Computed values

[PBEsol] HfTiAs (hafnium titanium arsenide) in I4/mmm, No. 139, (1,1) superlattice: average DOS within approximately ±0.4 eV of the Fermi level = 0.766 states/eV per atom
[PET-OMat-S (machine-learned potential)] intermetallic MnIr3 in P6_3/mmc, No. 194 (remark: not the ground state): formation energy = -0.2 eV per atom
[PBEsol] BaSrAu2As2 (barium strontium gold arsenide) in P-6m2, No. 187, (2,2) superlattice: compression modulus = 62 GPa
[PBEsol] K2Na2PoTe in P4mm, No. 99, (1,1) superlattice: strong-absorption onset (α = 10 μm⁻¹) = 2.748 eV, optical reflectivity at a wavelength of 589 nm = 20.27 %, refractive index at a wavelength of 589 nm = 2.619, absorption index k at 589 nm = 0.203, refractive index at a wavelength of 193 nm = 0.972, absorption index k at 193 nm = 1.612
[r²SCAN] Mg2HgAs2 (magnesium mercury arsenide) in P3m1, No. 156: median of the optical transition energies = 2.833 eV
[revTPSS] Au2In2Sb (gold indium antimonide) in P-3m1, No. 164: average DOS within approximately ±0.4 eV of the Fermi level = 0.398 states/eV per atom
[GAM] Pd5Pt5Ru2 in Pmmm, 1 + 1 superlattice: formation energy = 0.1 eV per atom
[PBEsol] ZrSnSe2S2 in C2, No. 5, (1,1) superlattice (remark: doubtful): mean high-frequency relative permittivity = 7.172, n_avg (long-wavelength limit, mean over directions) = 2.678
[PBEsol] Ti2As in I4/mmm: average DOS within approximately ±0.4 eV of the Fermi level = 0.732 states/eV per atom
[r²SCAN] Sc3BiSeS in Pmmm, No. 47, (1,1) superlattice: average volume per atom = 22 Å3/atom
[PET-OMat-S (machine-learned potential)] CsNiCl3-type caesium cadmium bromide: average volume per atom = 38 Å3/atom [measured: CsCdBr3 (P63mc): volume = 34.87 Å³/atom (293 K, diffraction)]
[OFR2] intermetallic Co2Ni3Pt3Al4 in Pm, No. 6, (1,1) superlattice: average DOS within approximately ±0.4 eV of the Fermi level = 0.732 states/eV per atom, electron spin polarization in an energy window around E_F = -27.18 %, highest spin moment of any atom = 1.272 Bohr magnetons
[HSEsol] iron(II) chloride, two-dimensional crystal, two monolayers in the same orientation, chlorine above chlorine (remark: doubtful: this k-mesh is coarse for a metal): workfunction = 5.5 eV
[r²SCAN] intermetallic FeNi4 in I4/m, No. 87: average DOS within approximately ±0.4 eV of the Fermi level = 0.950 states/eV per atom, electron spin polarization in an energy window around E_F = -69.99 %, highest spin moment of any atom = 3.069 Bohr magnetons
[r²SCAN] intermetallic LaCoBi2 in P4/nmm, No. 129 (remark: doubtful: it includes the strain energy of another functional's geometry): formation energy = -0.5 eV per atom
[r²SCAN] CoAlGe (cobalt aluminum germanide) in Pnma, No. 62: average volume per atom = 14 Å3/atom